WC-type NbN, at a pressure of 2.5 GPa by r²SCAN -> density of electronic states g(E) within roughly 0.2 eV on either side of the Fermi level 0.085 states/eV per atom
Si2GeC (P-4m2), -1.6% uniaxial strain along [110] by GFN1-xTB (tight binding) -> density of electronic states g(E) within roughly 0.2 eV on either side of the Fermi level 0.115 states/eV per atom, energy difference ΔE with respect to the unstrained lattice 1.673 meV per atom, axial stress under uniaxial loading (tensile positive) -1.951 GPa
tungsten molybdenum oxide (WMoO6) (P4/mmm), at a pressure of 2.5 GPa by GGA-PBE -> density of electronic states g(E) within roughly 0.2 eV on either side of the Fermi level 0.118 states/eV per atom
TiAuCu2 intermetallic (P4/mmm), biaxially strained by -3% in the (001) plane, cell otherwise fixed by GGA-PBEsol -> density of electronic states g(E) within roughly 0.2 eV on either side of the Fermi level 0.776 states/eV per atom, degree of spin polarisation around E_F 20.40 %, maximum local spin moment 0.313 μB, energy difference ΔE with respect to the unstrained lattice 29.27 meV per atom, half-trace of the in-plane stress tensor (compression negative) -11.65 GPa
CuAl3 intermetallic (Pm-3m) by rSCAN -> density of electronic states g(E) within roughly 0.2 eV on either side of the Fermi level 0.335 states/eV per atom
CSi7 (Amm2), +1% axial strain in the [010] direction by GGA-PBE -> density of electronic states g(E) within roughly 0.2 eV on either side of the Fermi level 0.096 states/eV per atom
beta-MoB (Cmcm) by r2SCAN+rVV10 -> density of electronic states g(E) within roughly 0.2 eV on either side of the Fermi level 0.421 states/eV per atom, avg. Fermi velocity v_F 6.136 10⁵ m/s
lead iron tantalum oxide (Pb2FeTaO6) (P4/mmm) by r²SCAN (remark: not the ground state) -> density of electronic states g(E) within roughly 0.2 eV on either side of the Fermi level 0.097 states/eV per atom, degree of spin polarisation around E_F -55.29 %, maximum local spin moment 4.034 μB [measured: Pb2FeTaO6 (alloy, R3m): ordered moment = 3.08 μB (for Fe, 10 K, neutron powder diffraction)]
Au2CuInSn4 (P2/m), +2.25% uniaxial strain along [100] by optB86b-vdW -> density of electronic states g(E) within roughly 0.2 eV on either side of the Fermi level 0.433 states/eV per atom
Ti2TaAlRu4 intermetallic (P4/mmm) by PW91 -> density of electronic states g(E) within roughly 0.2 eV on either side of the Fermi level 0.192 states/eV per atom
theta-Ga2Cu, +3% (001) biaxial strain by GGA-PBEsol -> density of electronic states g(E) within roughly 0.2 eV on either side of the Fermi level 0.290 states/eV per atom, half-trace of the in-plane stress tensor (compression negative) 4.079 GPa
Co3NiSi4 (R3), at 6 GPa by GGA-PBE -> density of electronic states g(E) within roughly 0.2 eV on either side of the Fermi level 0.381 states/eV per atom
strontium hafnium ruthenium oxide (Sr2HfRuO6) (C2/m) by RPBE -> density of electronic states g(E) within roughly 0.2 eV on either side of the Fermi level 0.268 states/eV per atom, degree of spin polarisation around E_F -99.06 %, maximum local spin moment 1.404 μB
tantalum tungsten nitride (Ta2WN3) (P-6), -1.5% axial strain in the [0001] direction by GGA-PBE -> density of electronic states g(E) within roughly 0.2 eV on either side of the Fermi level 0.371 states/eV per atom, energy difference ΔE with respect to the unstrained lattice 3.972 meV per atom, axial stress under uniaxial loading (tensile positive) -7.503 GPa
GeSi2C2 (R3m), at 4.5 GPa by DFT-LDA -> density of electronic states g(E) within roughly 0.2 eV on either side of the Fermi level 0.203 states/eV per atom
rocksalt NbC (Fm-3m), constrained to the NbN lattice by SCAN -> density of electronic states g(E) within roughly 0.2 eV on either side of the Fermi level 0.343 states/eV per atom, avg. Fermi velocity v_F 8.617 10⁵ m/s